Compound  Symmetry  System  Theory  Remark  Volume per atom [Å3/atom]  expt.
lead dioxide (PbO2)  I4_1/amd, No. 141  ε_biax = +1.5% in the (100) plane  PET-MAD-S 1.6 (machine-learned potential)  -  16.4  unstrained PbO2 (P42/mnm): volume = 13.88 Å³/atom (diffraction)
LiAgAl2S4  I-4  -  PET-MAD-S 1.6 (machine-learned potential)  -  20.6  -
B2 Ir2 La1 N1  I4/mmm, No. 139  -  r²SCAN  -  12.8  -
MnNi5  P-6m2  -  GGA-PBEsol  -  10.4  -
Fe1 Nb10 Re1  I4/mmm, No. 139  -  r²SCAN  -  17.2  -
Cu3 Pt2 Y1  Imm2, No. 44  -  MACE-MPA-0 (machine-learned potential)  -  16.3  -
NaLiHg2I6  Cm  -  PET-MAD-S 1.6 (machine-learned potential)  -  38.0  -
Pt1 Sn1 Y1  P6_3mc, No. 186  -  HISS+SOC  -  21.8  -
L12 titanium trialuminide  Pm-3m, No. 221  ε_biax = -0.5% in the (001) plane  HSE  -  15.4  -
LaScO3  R-3  -  r²SCAN  -  14.4  LaScO3 (Pnma): volume = 13.31 Å³/atom (diffraction)
BaCaCuGe  R3m  -  r2SCAN+rVV10  -  32.2  -
Hf1 V1 W2  Cmmm, No. 65  -  r²SCAN  -  16.3  -
Cu1 Ni1 Ti4  P4/mmm, No. 123  -  EAM (force field)  doubtful: it relaxed to a cell whose proportions differ from the given one's by over 8%  15.5  -
Ni1 Pt1  R-3m, No. 166  ε_biax = +1% in the (11-20) plane  GGA-PBEsol  -  13.2  -
H2 Hf1 S2  C2/m, No. 12  -  r2SCAN+D3(BJ)  -  19.2  -
Cd4HgSeTe4  I-4  +2.4% uniaxial strain along [110]  Stillinger-Weber (force field)  -  32.9  -
Mg1 O5 Sn2  Cmcm, No. 63  -  r²SCAN  -  13.0  -
Ca2SnSe2S2  Pbam  -  LDA  -  23.2  -
tin(II) iodide (SnI2)  C2/m, No. 12  -  LDA  -  35.9  -
Cr5Ru3  P4/mmm  -  HSE  -  12.1  -
Ge1 I1 K1 O6  P312, No. 149  -  PBE0  -  14.7  -
TaNi2Al  P4/mmm  -  PET-OMat-S (machine-learned potential)  -  13.1  -
C2 Si1 Zr1  P3m1, No. 156  at 5 GPa  GGA-PBEsol  -  12.8  -
ordered ZrTa0.5Nb0.5Ge  Immm, No. 71  -  HISS  -  18.4  -